Crystal	Space group	System	Functional	Remark	Result	measured
Sr2MoO5	I4mm, tetragonal	in the Ba2MoO5 lattice	DD-r2SCANH	-	theoretical band gap E_g 6.42 eV	-
Cd2HgS3	Cc, monoclinic	-	DFT (r2SCAN)	-	B_0 61 GPa	-
NpC6	P4/mmm, tetragonal	-	hybrid DFT (HSE06)	not the ground state	net spin moment 0.00 μ_B/atom	-
SbNO	I212121, orthorhombic	-1.5% uniaxial strain parallel to [001]	DFT (PBEsol)	-	conduction-band effective mass 0.44 m_e	-
TaSn2Pt2Se10	P-3m1	-0.8% uniaxial strain along [1-100]	HSE06+D3(BJ)	-	volume 21.7 Å³/atom	-
BaMgAg2Nb2O8	P-3	-	MACE-MPA-0 (machine-learned potential)	-	B_0 76 GPa	-
PtTi	P213	on the lattice of PtAl	EAM (force field)	-	elastic constant C11 173.0 GPa; elastic constant C12 244.2 GPa; elastic constant C44 24.51 GPa	-
MnBSn	P21/m	-	PET-OMat-S (machine-learned potential)	-	shear modulus (VRH average) 52.36 GPa; E_Hill 125.6 GPa; Poisson's ratio (Hill) 0.199; polycrystalline longitudinal sound velocity 4.309 km/s; isotropic aggregate V_S 2.642 km/s; Debye temperature from elastic constants 363.6 K	-
NbWMoSe6	P3m1, trigonal	-	r2SCAN+rVV10	-	volume 21.1 Å³/atom	-
LiKPb2Cl6	R3	-	DFT-LDA	-	harmonic average of the effective mass of holes over crystal directions 1.020 m_e	-
Cr7S8	C2/m, monoclinic	-	DFT (PBEsol)	not the ground state	volume 14.1 Å³/atom	-
Pt4Cu3Al	I4/mmm	-2% biaxial strain in the (001) plane	DFT (r2SCAN)	-	volume 13.5 Å³/atom	-
Ba2SiS4	Ama2, orthorhombic	-	SevenNet-0 (machine-learned potential)	without LO-TO splitting	highest optical phonon frequency at Γ 479 1/cm	-
ordered Al2S0.5Se2.5	C2/m, monoclinic	-	DFT (r2SCAN)	-	ΔE_f -0.88 eV per atom	-
Fe2Pt	C2/m, monoclinic	-	MGGAC	-	net spin moment 2.08 μ_B/atom	-
TaTi2C	Cmmm	-	PET-OMat-S (machine-learned potential)	-	B_0 155 GPa	-
Na2HgSiSSe3	Cm, monoclinic	-	DFT (PBEsol)	-	volume 24.7 Å³/atom	-
Li3GdSb2	P-3m1, trigonal	in the Li3AcSb2 lattice	DFT (r2SCAN)	-	net spin moment 1.17 μ_B/atom	-
C3H6Cl6Si3	P-1, triclinic	at 1 GPa	r2SCAN+D3(BJ)	-	volume 15.4 Å³/atom	C3H6Cl6Si3 (P-1) at ambient pressure: volume 17.37 Å³/atom (293 K, diffraction)
FeNi5	Cmmm	+4.5% uniaxial strain along [001], other dimensions held	DFT (r2SCAN)	-	net spin moment 1.09 μ_B/atom	-
LaGaWO6	P312, trigonal	-	GAM	-	ΔE_f -2.16 eV per atom	-
TiSTe	Aem2, orthorhombic	-	DFT (r2SCAN)	doubtful: it includes the strain energy of another functional's geometry	ΔE_f -1.17 eV per atom	-
fcc Au	-	(111)-plane biaxial strain: -0.75%	AM05	-	spectral reflectance at 589 nm 53.72 %; refractive index n (λ = 589 nm) 1.350; 589 nm extinction coefficient 2.479; refractive index n (λ = 193 nm) 1.935; 193 nm extinction coefficient 1.421	unstrained Au (fcc, Fm-3m): refractive index 0.179 (at 1000 nm)
MnFeZn4	Immm, orthorhombic	sheared by +3.38% between the [100] and [001] axes	vdW-DF-cx	-	average DOS within approximately ±0.2 eV of the Fermi level 0.572 states/eV per atom; spin polarization ratio near the Fermi energy -44.22 %; maximum spin magnetic moment on a single atom 3.168 μ_B	-